Formula & Symmetry & System & Theory & Remark & Result & expt. \\
\hline
tetragonal Al2CuNb & P4/mmm, no. 123 & - & DFT (LDA) & - & density of states within about 0.4 eV of the Fermi energy 0.290 states/eV per atom & - \\
Nb6CN2 & - & film, in (10-10) orientation,, film thickness ~9 Å, plane indexed on the ordered lattice, W replacing the outermost Nb atoms & DFT-PBEsol & - & nearest-neighbor distance averaged over all atoms 2.092 angstrom; separation of the outermost nuclei along the surface normal 7.854 angstrom; nearest-neighbor distance between a substituted site and the rest of the film 1.972 angstrom & - \\
orthorhombic SnSrO3 & Imma, no. 74 & rhenium on the strontium site (Re_Sr), 1 of 8 replaced & DFT-r2SCAN & - & a 5.745 angstrom; lattice constant b 8.065 angstrom; cell length c 5.849 angstrom; mean dopant-site bond length (CN = 5) 2.137 angstrom; relative variation of the volume per atom 2.171 % & - \\
tetragonal GaCu2AuTe4 & I-42m, no. 121 & zinc on the gallium site (Zn_Ga), 1 of 4 replaced & DFT-HSE06 & - & density of states within about 0.4 eV of the Fermi energy 0.480 states/eV per atom & - \\
tetragonal AuCo2Zr2(100) slab & P4/mbm, no. 127 & d_slab = 10.3 Å & r2SCAN+rVV10 & - & density of states within about 0.2 eV of the Fermi energy 1.055 states/eV per atom & - \\
tetragonal Ga2ZnY & P4/mmm, no. 123 & neutral zinc antisite on the gallium site (Zn_Ga), 32-site supercell, all Δμ = 0 relative to the elemental phases & DFT-r2SCAN & - & E_form 0.4 eV & - \\
GaMg4Ba5 & - & film, in (110) orientation,, slab thickness ca. 9 Å, Miller indices {110} referred to the underlying cubic lattice & HSEsol & - & work function φ 2.6 eV & - \\
Ru2CoAl3 & P4/nmm & (100) surface, 8.3 Å film & DFT-PBEsol & - & nearest-neighbor distance averaged over all atoms 2.502 angstrom; slab thickness between the outermost nuclei 6.284 angstrom; minimum distance between any two atoms 2.451 angstrom & - \\
monoclinic Cu2MnO5 & C2/m, no. 12 & neutral manganese antisite on the copper site (Mn_Cu) (4-fold site), 32-site supercell, all Δμ = 0 relative to the elemental phases & r2SCAN+rVV10 & doubtful: it includes the strain energy of another functional's geometry & E_form -4.7 eV & - \\
monoclinic Mo2TaS6 & Cm, no. 8 & 2D slab, layer number N = 1 & PET-OMat-S (machine-learned potential) & doubtful: it includes the strain energy of another functional's geometry & formation energy -1.0 eV/atom & - \\
CaNi4Si6 & I-42m & Sb substituting for Si (8-fold site), 1 in 18 & DFT-HSE06 & - & density of states within about 0.4 eV of the Fermi energy 0.260 states/eV per atom & - \\
rhombohedral Sn4AuNi2 & R-3m, no. 166 & - & DFT (LDA) & doubtful: it includes the strain energy of another functional's geometry & formation energy -0.3 eV/atom & - \\
orthorhombic TiS3 & Cmcm, no. 63 & 2D slab, layer number N = 1 & revTPSS & doubtful: the gap is so narrow that the bands may be inverted & me* 0.55 mₑ & - \\
TiPdCuIn & F-43m & - & DFT-PBEsol & - & density of states within about 0.4 eV of the Fermi energy 0.516 states/eV per atom & - \\
tetragonal Ga2ZnCuLa & I-4m2, no. 119 & nickel on the copper site (Ni_Cu), 1 of 5 replaced & DFT-r2SCAN & - & substitutional energy 0.0 eV & - \\
rhombohedral VTa2N3 & R32, no. 155 & - & TM & - & density of states within about 0.4 eV of the Fermi energy 0.088 states/eV per atom; alloy formation enthalpy from the P-6m2 parent compounds TaN and VN 16.02 meV atom⁻¹ & - \\
orthorhombic Ba5Sb4(001) slab & Cmce, no. 64 & d_slab = 18.0 Å & sX-LDA & - & calculated band-gap energy 0.8 eV & - \\
monoclinic NbLaO4 & - & gadolinium on the lanthanum site (Gd_La), 1 of 4 replaced & HSE12s & - & calculated widest gap in the density of states around EF 5.378 eV; calculated electronic gap between occupied and empty levels 5.378 eV; net spin magnetisation per cell 7 Bohr magnetons; maximum local spin moment 6.966 Bohr magnetons & NbLaO4 (C2/c): optical gap 4.35 eV (from a fit that allows for excitons, at an unstated temperature, by diffuse reflectance, on a powder) \\
monoclinic Cu3TiO4 & Cm, no. 8 & nickel on the copper site (Ni_Cu) (3-fold site), 1 of 9 replaced & WC & - & density of states within about 0.4 eV of the Fermi energy 0.339 states/eV per atom; spin polarisation of the electronic states near the Fermi level -7.71 %; net spin magnetisation per cell 2.046 Bohr magnetons; maximum local spin moment 1.569 Bohr magnetons & - \\
W3Mo3Al2 & R32 & - & DFT-PBEsol & - & formation energy -0.2 eV/atom & - \\
CdTe & Pbca & (010) surface, 4.6 Å film & DFT-PBEsol & - & E_vac − E_VBM 5.7 eV & CdTe (phase not stated): ionisation energy 5.78 eV (p-type, quoted as hole affinity) \\
Ti2MoGe2Si4 & C222 & (001) surface, 13.1 Å film & DFT-PBEsol & - & work function φ 3.8 eV & - \\
α-TiCl3 & R-3 & sheet, 1 layer & DFT (LDA) & doubtful: it includes the strain energy of another functional's geometry & formation energy -1.9 eV/atom & - \\
orthorhombic ZnLi2GeO4 & Pmn21, no. 31 & - & DFT-PBEsol & without LO-TO splitting & highest optical phonon frequency at Γ 735 1/cm & - \\
orthorhombic PbAgI3 & Cmc21, no. 36 & 2D slab, 2 ML & HSE12s & - & calculated band-gap energy 3.2 eV & - \\
GeTe2 & - & film, in (001) orientation,, thickness ≈ 12 Å, Se substituted for the outermost Te & DFT-r2SCAN & - & conduction band minimum below the vacuum level 4.8 eV & - \\
monoclinic InCuSTe(010) slab & Cc, no. 9 & d_slab = 8.2 Å & DFT-HSE06 & - & calculated band-gap energy 1.8 eV & - \\
VZr2Se6 & - & 2D slab & HISS & - & maximum local spin moment 1.201 Bohr magnetons & - \\
orthorhombic Cu5PtCo2 & Cmmm, no. 65 & neutral copper vacancy defect (Vac_Cu) (next to 4 Co, 6 Cu and 2 Pt), simulation box of 32 atoms & DFT-PBEsol & doubtful & net spin magnetisation per cell 13.99 Bohr magnetons & - \\
Rb2TeCl6 & I4/m & (101) surface, 11.8 Å film & DFT-PBEsol & - & E_surf 0.1 J/m2 & - \\
rhombohedral Co7Ir(11-20) slab & R-3m, no. 166 & d_slab = 5.1 Å & DFT-PBEsol & - & nearest-neighbor distance averaged over all atoms 2.347 angstrom; slab thickness between the outermost nuclei 3.811 angstrom; minimum distance between any two atoms 2.327 angstrom & - \\
orthorhombic FeCsCl4 & Pnma, no. 62 & - & DFT-r2SCAN & - & a 11.79 angstrom; lattice constant b 7.087 angstrom; cell length c 9.588 angstrom & a = 11.71, b = 7.145, c = 9.423 Å (diffraction, on the paper's own axes) \\